Simulation summary

BaS$_3$ (barium trisulfide) [Aea2]
functional: HSE06
calculated max. energy gap near E$_F$: 2.192 eV
calculated HOMO-LUMO gap: 2.192 eV
experimental value: BaS3 (P-421m): band gap 2.6 eV (film, 295 K, optical transmission)

CsRb$_3$Cd$_2$Sn$_2$ [Pm], neutral rubidium vacancy defect (site 1 of 3), cell size N$_{atoms}$ = 32
functional: B1WC
largest on-site spin moment: 0.138 Bohr magnetons

Y$_6$SbP$_2$Se$_3$ [P-1], arsenic substitutional on phosphorus, 1 of 6 replaced
functional: PBEsol
density of states N(E) averaged over approximately E$_F$ ± 0.4 eV: 0.322 states/eV per atom

CsAuF$_6$ (cesium hexafluoroaurate) [R-3], (11-20) slab, d$_{slab}$ = 8.0 Å
functional: optB88-vdW
calculated minimum direct band gap: 2.336 eV

Ir3Zn2 [R-3m], Hg substituting for Zn, 1 in 14
functional: r²SCAN
a: 2.751 Å
c-axis lattice parameter: 32.23 Å
mean distance between the dopant and its 12 nearest neighbours: 2.765 Å
relative change in volume per atom: 1.292 %

CuC$_3$NH$_4$I, neutral nitrogen antisite on the carbon site (next to 1 H) in a sheet, cell size N$_{atoms}$ = 40
functional: r2SCAN+rVV10
calculated max. energy gap near E$_F$: 0.954 eV
calculated HOMO-LUMO gap: 0.954 eV

HfZrSn6S16 [Cm]
functional: LDA
remark: doubtful: it includes the strain energy of another functional's geometry
formation enthalpy: -0.87 eV per atom

Ta$_2$Nb$_2$Ru [I4/mmm], (110) slab, d$_{slab}$ = 4.5 Å
functional: r²SCAN
density of states N(E) averaged over approximately E$_F$ ± 0.2 eV: 1.222 states/eV per atom

LaPd$_4$Pt$_2$Sb [P-4m2]
functional: PBEsol
average volume per atom: 17.0 Å³/atom

K$_2$AuAsS$_4$ [P2$_1$/m], neutral sulfur antisite on the gold site, cell size N$_{atoms}$ = 32
functional: HSEsol
remark: doubtful
calculated max. energy gap near E$_F$: 1.319 eV

Ti$_6$Pb$_2$O [P-3m1], (10-10) slab, d$_{slab}$ = 20.6 Å
functional: LDA
density of states N(E) averaged over approximately E$_F$ ± 0.2 eV: 1.122 states/eV per atom

Pd$_3$Al [I4/mcm]
functional: EAM (force field)
remark: doubtful; without LO-TO splitting
highest-frequency Γ mode without LO–TO splitting: 277 cm⁻¹

Sc$_5$Pd$_2$As [Fmmm], neutral arsenic vacancy defect, 32-atom supercell, elemental reference states
functional: rMS-RPBEl
remark: doubtful: it includes the strain energy of another functional's geometry
ΔE$_f$: 3.87 eV

Y3PtPd2Sn3 [P31m], neutral Pt-on-Pd antisite, 27-atom cell, from the pure elements
functional: vdW-DF2
remark: doubtful: it includes the strain energy of another functional's geometry
ΔE$_f$: -0.64 eV

Al3B2As5 [R3m]
functional: PBEsol
average volume per atom: 19.1 Å³/atom

Hf$_2$Nb$_2$Zn [I4/mmm], (110) slab, d$_{slab}$ = 9.4 Å
functional: r²SCAN
density of states N(E) averaged over approximately E$_F$ ± 0.2 eV: 0.963 states/eV per atom